| compound | space group | case | lab value | functional | remark | result |
|---|---|---|---|---|---|---|
| AgCuNiSn | Pm | 4 + 4 superlattice | - | DFT (PBEsol) | - | enthalpy of formation 0.00 eV atom⁻¹ |
| SnBiSbTe4 | - | sheet, two layers, turned 180°, Te over Te | - | r2SCAN+rVV10 | doubtful | VBM depth below vacuum 5.23 eV |
| Li2VSe2 | Fmm2 | - | - | DFT (PBE) | - | density of states within about 0.4 eV of the Fermi energy 0.513 states/eV per atom; spin polarization near the Fermi level 78.39 %; highest spin magnetic moment among all atomic sites 2.398 Bohr magnetons |
| PdBrCl | Cc | 1 + 1 superlattice | - | B3LYP | - | calculated E_gap 2.23 eV |
| WMoP2SbAs | Pm | 2 + 2 superlattice | - | DFT (PBEsol) | - | calculated E_gap 0.00 eV |
| Mg3Zn3S4Se2 | R3 | 1 + 1 superlattice | - | DFT (PBEsol) | - | enthalpy of formation -1.05 eV atom⁻¹ |
| TaWCN | Pmm2 | - | - | AM05 | - | density of states within about 0.4 eV of the Fermi energy 0.121 states/eV per atom |
| face-centered cubic cobalt | - | - | Co (cubic close-packed (fcc), nanocrystalline, Fm-3m): ordered moment 1.8 μB (film, 21.6 nm, for Co, 300 K, SQUID magnetometry) | DFT (PBE) | - | density of states within about 0.4 eV of the Fermi energy 1.141 states/eV per atom; spin polarization near the Fermi level -69.38 %; highest spin magnetic moment among all atomic sites 1.680 Bohr magnetons |
| WSeS | P-3m1 | 2 + 2 superlattice | - | PBE+D3(BJ) | - | volume 18.6 Å³/atom |
| zinc-blende gallium antimonide | F-43m | - | band gap 0.81 eV (zincblende, 4 K) | PBE+D4 | doubtful: so small a gap may close between the k-points | calculated E_gap 0.02 eV |
| PbGeSe2Te | - | two-dimensional crystal | - | rVV10 | - | enthalpy of formation -0.04 eV atom⁻¹ |
| Pt2NiPdGe4 | Pm | 1 + 1 superlattice | - | r2SCAN+rVV10 | doubtful: it includes the strain energy of another functional's geometry | enthalpy of formation -0.43 eV atom⁻¹ |
| hexagonal FeNiGe | - | - | - | PET-OMat-S (machine-learned potential) | - | enthalpy of formation -0.15 eV atom⁻¹ |
| V3Mn3SnPb | P-6m2 | 1 + 1 superlattice | - | DFT (r2SCAN) | doubtful | calculated E_gap 0.00 eV |
| InGaS2 | - | two-dimensional crystal, two layers, parallel, S over S | - | PBE+D3(BJ) | doubtful | VBM depth below vacuum 6.42 eV |
| HfZrSn2O8 | P21 | 2 + 2 superlattice | - | DFT (r2SCAN) | - | enthalpy of formation -2.83 eV atom⁻¹ |